Computed values

AlSb [F-43m], (110)-oriented surface, 6.5 Å film | vdW-DF-C09 | VBM depth below vacuum: 4.9 eV; vs expt.: ionisation energy = 5.22 eV ((110) face)
Si3CGe2 [P3m1], P substituting for Ge (site 1 of 2), 1 in 8 | GGA-PBEsol | DOS near E_F (about ±0.4 eV): 0.181 states/eV per atom
GaS, Cd substituting for Ga in a sheet, 1 in 18 | GGA-PBEsol | net spin magnetic moment per cell: 1 μB | maximum atom-resolved spin moment: 0.104 μB
FeGa2S4 [P-3m1], sheet, 1 layer | LDA (VWN) | net magnetization: 0.5 Bohr magnetons per atom
TaMoGe2Si2 [C2/m], (100)-oriented surface, 12.2 Å film | GGA-PBEsol | E_surf: 1.9 J m⁻²
KAlF4 [P4/mbm] | GGA-PBE | calculated energy gap: 7.2 eV
HfTa2C3 [I4/mmm] | TPSS (remark: doubtful: it includes the strain energy of another functional's geometry) | formation energy from the elements: -0.9 eV/atom
LiCo2GaO4 [C2/m], (010)-oriented surface, 4.2 Å film | r2SCAN+rVV10 | work function φ: 4.3 eV
IrSbTe [Pca2_1], (100)-oriented surface, 6.4 Å film | GGA-PBEsol | VBM depth below vacuum: 4.9 eV
ordered In0.375Ga0.625N [P3m1], neutral missing gallium atom (site 1 of 5), 48-atom cell | r²SCAN | average nearest-neighbor outward relaxation at the defect site: 0.318 Å | maximum host-atom displacement: 0.352 Å
YHg [Pm-3m], (110)-oriented surface, 10.4 Å film | GGA-PBEsol | DOS near E_F (about ±0.2 eV): 1.307 states/eV per atom
bcc V, (110)-oriented surface, 10.6 Å film | GGA-PBE | DOS near E_F (about ±0.2 eV): 1.685 states/eV per atom
HfZr2TaO8 [I-42m] | GGA-PBEsol (remark: doubtful: the cell and its end members may not have kept one structure) | ΔH_mix relative to HfZr3O8 (I-42m) and HfTa3O8 (I-42m): 7.596 meV atom⁻¹
SiC [Cm], boron replacing carbon (next to 2 C and 2 Si), 1 in 15 | GGA-PBE | substitution energy: -1.9 eV
CrOCl [Pmmn], sheet, 2 layers | rev-vdW-DF2 | VBM depth below vacuum: 5.8 eV
Mo3CrN4 [P-6m2] | GGA-PBEsol | a: 2.790 Å | c-axis length: 11.07 Å
Ga2O3 [R-3], (11-20)-oriented surface, 5.1 Å film | GGA-PBE | VBM depth below vacuum: 7.2 eV
α-GeS, 2D form, 1 layer | HSE06@PBE | VBM depth below vacuum: 5.3 eV; vs expt.: GeS (orthorhombic (GeS-type, Pnma)): ionisation energy = 5.7 eV (photoemission)
SnGe2Te3 [Cm], (010) surface, 4.3 Å film | GGA-PBE | E_surf: 0.2 J m⁻²
Pb2NbTiO6 [P4/mmm], bismuth replacing titanium, 1 in 4 | GGA-PBEsol (remark: doubtful: it includes the strain energy of another functional's geometry) | substitution energy: 7.9 eV
MnGa4 [R-3m], tin replacing gallium, 1 in 24 | PET-OMat-S (machine-learned potential) | substitution energy: 0.8 eV
ordered AlP0.5As0.5 [P3m1], (11-20)-oriented surface, 7.9 Å film | GGA-PBE | VBM depth below vacuum: 5.7 eV
RuIr [R-3m], (11-20)-oriented surface, 8.1 Å film | PW91 | DOS near E_F (about ±0.2 eV): 1.356 states/eV per atom
InBP2 [R3m] | GGA-PBE | DOS near E_F (about ±0.2 eV): 0.078 states/eV per atom
Sr2CaReS6 [I4/m] | r²SCAN (remark: doubtful: it includes the strain energy of another functional's geometry) | formation energy from the elements: -1.4 eV/atom
Sc3InAlN5 [Imm2] | GGA-PBE | a: 3.154 Å | b-axis lattice constant: 4.525 Å | c-axis length: 15.82 Å
CuAl2-type Fe2B, (101)-oriented surface, 6.4 Å film | optB86b-vdW | work function φ: 4.5 eV; vs expt.: Fe2B (I4/mcm): work function = 3.3 eV
Ni3Sn [Pmmn], (100) surface, 10.5 Å film | GGA-PBEsol (remark: doubtful) | DOS near E_F (about ±0.2 eV): 0.934 states/eV per atom
Sc4Y2O9 [R3], neutral Sc vacancy (5-fold site), 60-atom cell | HSE | calculated maximum gap around the Fermi energy: 3.164 eV | calculated HOMO-LUMO energy gap ΔE_HL: 1.847 eV | net spin magnetic moment per cell: 1 μB | maximum atom-resolved spin moment: 0.559 μB
TiAl3O6 [R3], neutral missing aluminum atom (site 1 of 3), 40-atom cell | HSE | net spin magnetic moment per cell: 1 μB | maximum atom-resolved spin moment: 0.220 μB
Ti3NbLi4 [Im-3m] | GGA-PBEsol | mass per unit volume: 3.626 g/cm^3 | mean nearest-neighbor separation: 2.699 Å | a: 6.232 Å | average distance from Nb to its 8 nearest neighbors: 2.699 Å | average distance from Ti to its 8 nearest neighbors: 2.699 Å
SnCuO2 [P4mm], 2D form, 1 layer | r2SCAN+SOC (remark: doubtful) | DOS near E_F (about ±0.2 eV): 0.238 states/eV per atom